Calculated properties

r2SCAN+rVV10 gives neutral Te(i) in MnBi2Se2Te2 [P1, No. 1] (28-atom cell) a total magnetic moment per cell of 0.000 μ_B and a largest atomic spin magnetic moment of 4.362 μ_B.

PET-OMat-S (machine-learned potential) gives In substituting for Hg in stannite Cu2HgGeS4 [I-42m] (under +1.5% of biaxial strain in the (001) plane, 1 in 4) an energy of substitution of -0.37 eV.

PBEsol predicts that CoIr intermetallic [P4/mmm, No. 123] has a mean atomic volume of 12.2 Å^3/atom.

PBEsol gives neutral V(Sn) in rock-salt SnAs [Fm-3m, No. 225] (32-atom cell) an electronic density of states near the Fermi level (within about 0.4 eV) of 0.405 states/eV per atom.

PBE gives Se(S) in S [P3_121, No. 152] (1 in 27) an energy of substitution of 0.10 eV.

PBEsol predicts that Heusler ScCu2In [Fm-3m] has a mean atomic volume of 15.8 Å^3/atom. In the lab, it shows a volume of 16.09 Å³/atom (diffraction).

PBEsol gives a (1 0 0) slab of AgCuS (silver copper sulfide) [Cmcm, No. 63] (5.8 Å film) a computed min. direct gap of 1.620 eV. Measurements on bulk AgCuS (room-temperature orthorhombic (beta), Cmc21) find a band gap of 0.9 eV (optical diffuse reflectance).

PBE gives neutral V(Ge) (site 1 of 6) in Ge6Si [C2/m, No. 12] (42-atom cell) (remark: doubtful) a total magnetic moment per cell of 0.148 μ_B and a largest atomic spin magnetic moment of 0.018 μ_B.

SevenNet-0 (machine-learned potential) gives neutral V(Sr) in SrSnO3 (strontium tin oxide) [Imma, No. 74] (30-atom cell, from the pure elements) an E_form of 8.40 eV.

r2SCAN gives neutral V(C) (site 3 of 3) in ZrTa4C5 (zirconium tantalum carbide) [R-3m, No. 166] (40-atom cell) an electronic density of states near the Fermi level (within about 0.4 eV) of 0.293 states/eV per atom.

rVV10 gives an isolated sheet of ordered In0.5Ga0.5Se [R3m, No. 160] (4 layers) (remark: doubtful) an ionisation energy of 5.22 eV.

HSE03 gives a (10-10)-oriented film of InGaAlAs3 (indium gallium aluminum arsenide) (about 7 Å thick (on the ordered crystal's own axes)) a computed band gap of 1.44 eV.